{"compound": "GeSSe", "space_group": "P-3m1", "system": "+1.5% biaxial strain in the (0001) plane, other dimensions held", "method": "PBE+D3(BJ)", "average nearest-neighbour interatomic distance [Å]": 2.510, "minimum first-shell coordination distance d_min of Se [Å]": 2.557, "largest Se–ligand distance in the first coordination shell [Å]": 2.557}
{"compound": "tetragonal Mn2Ni", "space_group": "I4/mmm", "method": "PET-OMat-S (machine-learned potential)", "remark": "not the ground state", "bulk modulus K [GPa]": 112}
{"compound": "orthorhombic GaAlNSb", "space_group": "Pmm2", "method": "PBEsol", "cell volume per atom [A^3/atom]": 18.2}
{"compound": "hcp Li", "space_group": "P63/mmc", "method": "WC", "wavenumber of the lowest-lying optical phonon at the Brillouin zone centre (negative if imaginary) [1/cm]": 137.8}
{"compound": "Co4NiGe", "space_group": "P-6m2", "system": "at 7.5 GPa", "method": "r2SCAN", "relative change in volume ΔV/V0 [%]": -3.543}
{"compound": "rhombohedral Y2PtPdBi2", "space_group": "R3m", "system": "strained +3.38% in shear between [11-20] and [1-100]", "method": "PET-OMat-S (machine-learned potential)", "E(ε) − E(0) [meV per atom]": 3.768, "shear stress τ [GPa]": 1.396}
{"compound": "orthorhombic BaSrTa2O6", "space_group": "Amm2", "system": "uniaxial strain ∥ [100]: +1.6%", "method": "PBEsol", "E(ε) − E(0) [meV per atom]": 2.532, "σ (uniaxial, tension positive) [GPa]": 4.042}
{"compound": "orthorhombic lithium manganese dioxide", "space_group": "Fddd", "system": "(001) plane strained biaxially by -0.75%", "method": "PBEsol", "calculated Eg (direct) [eV]": 0.885}
{"compound": "ZrBeSi", "space_group": "P63/mmc", "system": "-2% biaxial strain in the (11-20) plane", "method": "PET-MAD-S 1.6 (machine-learned potential)", "E(ε) − E(0) [meV per atom]": 10.72, "average in-plane stress (σxx + σyy)/2 (tensile > 0) [GPa]": -6.181}
{"compound": "cubic nickel monosilicide", "space_group": "Fm-3m", "method": "PBE", "remark": "doubtful: it includes the strain energy of another functional's geometry", "total energy with respect to the Pnma structure [meV per atom]": 518.5}
{"compound": "rhombohedral PbSi5N8", "space_group": "R-3m", "system": "(0001) plane strained biaxially by +4.5%", "method": "PBEsol", "length of lattice vector a [Å]": 5.905, "cell parameter along the c axis [Å]": 14.03, "ρ_calc [g/cm³]": 5.404, "average nearest-neighbour interatomic distance [Å]": 1.902, "minimum first-shell coordination distance d_min of Pb [Å]": 2.173, "largest Pb–ligand distance in the first coordination shell [Å]": 2.173}
{"compound": "orthorhombic titanium orthosilicate", "space_group": "Cmmm", "system": "(001) plane strained biaxially by -1%", "method": "PBE", "remark": "doubtful", "wavenumber of the lowest-lying optical phonon at the Brillouin zone centre (negative if imaginary) [1/cm]": 76.60, "average electronic part of the relative permittivity": 5.713}
{"compound": "monoclinic ordered Ta0.4Nb0.6C", "space_group": "C2/m", "method": "r2SCAN", "cell volume per atom [A^3/atom]": 11.2}
{"compound": "AgBS2", "space_group": "I-42d", "method": "PET-OMAD-S (machine-learned potential)", "cell volume per atom [A^3/atom]": 15.7}
{"compound": "rhombohedral ordered Ba0.5Sr0.5O", "space_group": "R-3m", "system": "(0001) plane strained biaxially by -4.5%", "method": "r2SCAN", "wavenumber of the lowest-lying optical phonon at the Brillouin zone centre (negative if imaginary) [1/cm]": 78.53, "average electronic part of the relative permittivity": 3.819}
{"compound": "orthorhombic BST 50/50", "space_group": "Amm2", "system": "using the BaCaTi2O6 cell parameters", "method": "r2SCAN", "electron effective mass [m_e]": 0.66}
{"compound": "Zr3Cl4F2", "system": "2D form, uniaxial strain εyy = -0.75%, y in-plane and ⊥ shortest lattice vector", "method": "PBEsol", "remark": "doubtful", "electron effective mass [m_e]": 1.10}
{"compound": "trigonal Mg2ZnO3", "space_group": "P-3m1", "system": "uniaxial ε_[0001] = +3%, ε⊥ = 0", "method": "mBJ", "directionally averaged hole effective mass (harmonic mean) [m_e]": 1.374}
{"compound": "Mn2SeTe", "space_group": "C222", "method": "r2SCAN", "directionally averaged hole effective mass (harmonic mean) [m_e]": 1.248, "maximum site-projected spin moment [μB]": 4.237}
{"compound": "MnCoOS", "space_group": "Cm", "method": "PBE", "ρ_calc [g/cm³]": 4.904, "average nearest-neighbour interatomic distance [Å]": 2.006, "length of lattice vector a [Å]": 5.973, "b-axis lattice constant [Å]": 3.297, "cell parameter along the c axis [Å]": 5.601, "conventional-cell β [°]": 96.14}
{"compound": "orthorhombic MnFePd3Ni3", "space_group": "Pmmm", "system": "uniaxial strain ∥ [010]: +2.4%", "method": "PBEsol", "cell volume per atom [A^3/atom]": 12.6}
{"compound": "tetragonal Sb4N5", "space_group": "I4/m", "method": "PET-OMAD-S (machine-learned potential)", "formation energy [eV per atom]": 0.74}
{"compound": "Cd3Hg2S2Te3", "space_group": "Cm", "system": "+3% biaxial strain in the (001) plane", "method": "PBEsol", "remark": "doubtful: it includes the strain energy of another functional's geometry", "E(ε) − E(0) [meV per atom]": 0.517}
{"compound": "LaSc2S4Br", "space_group": "P4/mmm", "system": "+1.5% shear strain between [001] and [100]", "method": "PBEsol", "remark": "doubtful", "average electronic part of the relative permittivity": 6.165, "directionally averaged long-wavelength refractive index": 2.483}
{"compound": "trigonal trimagnesium diphosphide", "space_group": "P-3m1", "method": "HSEsol", "calculated Eg (direct) [eV]": 2.553, "experimental value": "Mg3P2 (Ia-3): band gap 1.6 eV (approximate value)"}
{"compound": "cubic niobium metal", "space_group": "Im-3m", "method": "PBEsol", "cell volume per atom [A^3/atom]": 17.4, "experimental value": "volume 17.98 Å³/atom (diffraction)"}
{"compound": "monoclinic Ge3TiO8", "space_group": "C2/m", "method": "r2SCAN", "cell volume per atom [A^3/atom]": 9.6}
{"compound": "monoclinic TaW2Mo2", "space_group": "Cm", "method": "PET-MAD-S 1.6 (machine-learned potential)", "wavenumber of the lowest-lying optical phonon at the Brillouin zone centre (negative if imaginary) [1/cm]": 126.2}
{"compound": "trigonal MgZn5S6", "space_group": "P3m1", "method": "SevenNet-0 (machine-learned potential)", "cell volume per atom [A^3/atom]": 20.7}
{"compound": "MgGeN2", "space_group": "P3m1", "method": "PBEsol", "bulk modulus K [GPa]": 139}
{"compound": "rhombohedral BaHgF4", "space_group": "R-3m", "method": "PBEsol", "calculated band gap [eV]": 2.22}
{"compound": "Ba2SrTi3O9", "space_group": "P3m1", "method": "rigid-ion Morse (force field)", "remark": "doubtful; without LO-TO splitting", "highest phonon wavenumber at q = 0 (without LO–TO splitting) [1/cm]": 759}